RbBr2 (space group I4/mmm, #139); B1WC; atomic volume: 41 Å³ per atom
PtSn (space group Pnma); hybrid DFT (HSE06); atomic volume: 19 Å³ per atom [measured: PtSn (P63/mmc): volume 19.91 Å³/atom (diffraction)]
RbLiTeO4 (space group I-4, #82); r²SCAN+D3(BJ)-ATM; atomic volume: 18 Å³ per atom
RbAlBr6 (space group P1, #1); vdW-DF3-opt1; atomic volume: 35 Å³ per atom
Ga3AsN2 (space group Cmc2_1, #36); PET-OMAD-S (machine-learned potential); ΔE_f: -0.4 eV/atom
InPO2S2 (space group P1, #1); DFT (r2SCAN); atomic volume: 21 Å³ per atom
strontium stannate (space group Imma, #74), +0.75% shear strain between [010] and [100]; EV93; average high-frequency dielectric constant: 4.087; long-wavelength refractive index n_∞ averaged over polarisation directions: 2.022
Zn2HgBiI3 (space group Pm); DFT (r2SCAN); atomic volume: 40 Å³ per atom
SnHgS2 (space group P3m1, #156); DFT-PBEsol (remark: doubtful: it relaxed to a cell whose proportions differ from the given one's by over 8%); electron band mass: 0.42 mₑ
Sc2Rh3Ge (space group R-3m, #166); DFT-PBEsol; ΔE_f: -0.9 eV/atom
Ni2AuAl (space group P4/mmm, #123); WC (remark: doubtful: the average over energy may be far from the value at the Fermi level itself, and can even change the other way); electronic density of states near the Fermi level (within about 0.2 eV): 0.379 states/eV per atom; ⟨v_F⟩: 2.582 10⁵ m/s
Ag2AuTlTiSe4 (space group P-42m, #111); TPSS; atomic volume: 29 Å³ per atom
CsClF6 (space group R-3m), -1% uniaxial strain along [11-20]; DFT (r2SCAN); static dielectric constant: 8
ScPd2Ga2 (space group P-3m1, #164); DFT-PBEsol; electron-phonon resistivity at 300 K: 14 μΩ·cm
MgHgO2 (space group R-3m, #166); hybrid DFT (HSE06); a-axis lattice constant: 3.217 angstrom; lattice constant c: 18.07 angstrom; calculated density: 7.904 g cm⁻³; avg. NN distance r_NN: 2.017 angstrom
TiCd2 (space group P4/nmm, #129); PET-MAD-S 1.6 (machine-learned potential); C44: 14.13 GPa; Poisson's ratio ν_H in the Hill approximation: 0.387; longitudinal acoustic velocity (polycrystalline average): 3.524 km/s; polycrystalline transverse sound velocity: 1.514 km/s; Debye characteristic temperature from elastic data: 188.8 K
PtSnTe3S (space group P3m1, #156), +1% uniaxial strain along [11-20]; LDA (VWN); electronic density of states near the Fermi level (within about 0.2 eV): 0.402 states/eV per atom
TiWV2Ge2 (space group P4mm, #99); OFR2; atomic volume: 14 Å³ per atom
In2ZrF6 (space group C2/m); DFT (r2SCAN); ΔE_f: -3.0 eV/atom
Pd8Te (space group I4/mmm), -1% uniaxial strain along [001]; hybrid DFT (HSE06); atomic volume: 15 Å³ per atom
IrNiGe4 (space group P4/mmm, #123); hybrid DFT (HSE06) (remark: without LO-TO splitting); ω_max(Γ): 241 1/cm
Ag4TeSe (space group P4mm, #99); MACE-MPA-0 (machine-learned potential); C44: 2.54 GPa; Poisson's ratio ν_H in the Hill approximation: 0.286
Zr2Zn3Ge (space group Pmm2, #25); SevenNet-0 (machine-learned potential); lowest optical phonon frequency at Γ (imaginary shown as negative): 62.58 1/cm
WPt3 (space group P4/mmm, #123); DFT (r2SCAN); Debye characteristic temperature from elastic data: 301.0 K
magnesium selenide (space group P4_2/mnm, #136), -0.8% biaxial strain in the (100) plane; PBEsol+D4; lowest optical phonon frequency at Γ (imaginary shown as negative): 22.36 1/cm; average high-frequency dielectric constant: 4.571; long-wavelength refractive index n_∞ averaged over polarisation directions: 2.138 [measured: unstrained MgSe (phase not stated): refractive index 2.42 (at 589 nm); unstrained MgSe (rock-salt, Fm-3m): electronic permittivity 5.95]
ZnAl4As4S (space group R3m, #160); DFT (r2SCAN) (remark: without LO-TO splitting); ω_max(Γ): 452 1/cm
Sr2RuGa (space group R3m), at 3 GPa; hybrid DFT (HSE06); atomic volume: 30 Å³ per atom
Sc4Zr2Cr2ON (space group I4/mmm, #139); hybrid DFT (HSE06); electronic density of states near the Fermi level (within about 0.2 eV): 0.435 states/eV per atom; spin polarisation of the electronic states near the Fermi level: -1.36 %; highest spin moment of any atom: 4.220 μ_B
InSc3Ag2 (space group P4/mmm, #123); LDA+SOC; electronic density of states near the Fermi level (within about 0.2 eV): 0.933 states/eV per atom
zinc-blende GaN (space group F-43m), at 6 GPa; DSH; calculated minimum direct band gap: 3.614 eV [measured: GaN (cubic, F-43m) at ambient pressure: band gap 3.3 eV]
Ba3SrGe2Se8 (space group Pm, #6); DFT (r2SCAN); average high-frequency dielectric constant: 5.314; long-wavelength refractive index n_∞ averaged over polarisation directions: 2.305
Al4PAsSb2 (space group P3m1, #156); PET-OMat-S (machine-learned potential); atomic volume: 26 Å³ per atom